Simulation summary

When ThFe<sub>2</sub>Be<sub>2</sub> [Fmmm] is calculated with r2SCAN, the mean atomic volume is 15 Å^3/atom.
When NaTl<sub>2</sub>MoF<sub>6</sub> [Fm-3m] is calculated with r2SCANh, the theoretical minimum vertical gap between the valence and conduction bands is 2.64 eV and the density is 6.71 g/cm^3. As measured, it has a density of 6.45 g/cm³ (elpasolite, powder).
We ran r2SCAN on Al2SiO4F2 [Fdd2] and found that its E<sub>f</sub> is -3.4 eV atom⁻¹. Experiment gives Al2SiO4F2 (topaz, Pnma) a formation enthalpy of -3084 kJ/mol (powder, 298.15 K, oxide-melt solution calorimetry with ancillary data).
When Ba<sub>3</sub>Al<sub>2</sub>Ge<sub>3</sub> [P-62m] is calculated with r2SCAN, the density is 4.55 g/cm^3, the energy relative to competing phases is 37 meV atom⁻¹, the cohesion energy is 3.69 eV atom⁻¹ and the total density of states (TDOS) at E<sub>F</sub> is 0.40 per eV per atom.
When LuHS [P-6m2] is calculated with r2SCAN, the mean atomic volume is 14 Å^3/atom.
When Co(BF<sub>4</sub>)F<sub>3</sub> [Cmm2] is calculated with r2SCAN+U, the density is 2.58 g/cm^3 and the energy relative to competing phases is 65 meV atom⁻¹.
We ran r2SCAN+rVV10 on VOF [P213] and found that its largest atom-resolved magnetic moment is 1.59 μ_B, its magnetization is 0.79 T and its energy of the lowest non-ferromagnetic order relative to the ferromagnetic state is 84 meV per magnetic atom.
When AgAuS [Cmme] is calculated with r2SCAN, the density is 7.43 g/cm^3, the energy relative to competing phases is 13 meV atom⁻¹ and the cohesion energy is 3.18 eV atom⁻¹. In the lab, AgAuS (petrovskaite) shows a density of 9.44 g/cm³ (X-ray density).
We ran PBE+U+D3 on CdCl2-type NiCl<sub>2</sub> (remark: without LO-TO splitting) and found that its ω<sub>max</sub>(Γ) is 276 1/cm.
When CsCuF3 [C2/c] is calculated with r2SCAN, the theoretical bandgap energy is 1.6 eV.
When scheelite-type LiScF<sub>4</sub> is calculated with HSE06, the theoretical minimum vertical gap between the valence and conduction bands is 8.88 eV.
When IrSe<sub>2</sub>Br [Pca2<sub>1</sub>] is calculated with HSE06, the theoretical minimum vertical gap between the valence and conduction bands is 1.98 eV.
We ran PBE on FeCo<sub>3</sub>B [Cmcm] and found that its density is 8.18 g/cm^3, its energy relative to competing phases is 65 meV atom⁻¹, its cohesion energy is 5.37 eV atom⁻¹ and its total density of states (TDOS) at E<sub>F</sub> is 0.96 per eV per atom.
When Sr<sub>2</sub>MnO<sub>4</sub> [I4/mmm] is calculated with r2SCAN+U, the theoretical minimum vertical gap between the valence and conduction bands is 1.22 eV.
When CsCu2Cl3 [Cmcm] is calculated with r2SCAN, the mean atomic volume is 26 Å^3/atom. In the lab, CsCu2Cl3 (Cmcm) shows a volume of 26.35 Å³/atom (diffraction).
We ran DD-RSH-CAM with spin-orbit coupling on Sr2HfO4 [P21/c] and found that its theoretical excess of the smallest direct bandgap over the fundamental bandgap at the DD-RSH-CAM level is 0.00 eV.